DFT results

Task: estimate the PBE result for SrTiO3 (P6_3/mmc) (under biaxial strain of +2.4% in the (0001) plane).
Answer: volume 13.1 Å³/atom
Measurements on unstrained SrTiO3 (Pm-3m) find a volume of 11.91 Å³/atom (diffraction).